Simulation summary

crystal, space group, case, theory, remark, top zone-centre optical mode [1/cm], expt.
Nb4VC2N3, "P-6m2, no. 187", -, PET-MAD-S 1.6 (machine-learned potential), without LO-TO splitting, 710, -
Li2NbTaSe6, "R-3, no. 148", -, PET-OMAD-S (machine-learned potential), without LO-TO splitting, 315, -
Y2CdSe4, "P3m1, no. 156", at 1 GPa, SevenNet-0 (machine-learned potential), without LO-TO splitting, 277, -
anatase-type tin(IV) oxide, -, +1.2% biaxial strain in the (001) plane, r2SCAN, without LO-TO splitting, 717, unstrained SnO2 (P42/mnm): highest zone-centre phonon 781 cm⁻¹ (Raman)
Zn4TeSe3, P-43m, -, PBEsol+D3(BJ), without LO-TO splitting, 221, -
rock-salt VO, Fm-3m, -, PET-OMAD-S (machine-learned potential), without LO-TO splitting, 250, -
Ba3PbF8, "Pm-3m, no. 221", -, PBE, without LO-TO splitting, 311, -
K3Au3Sb2, "R-3m, no. 166", +1.5% uniaxial strain along [0001], PBE, without LO-TO splitting, 178, -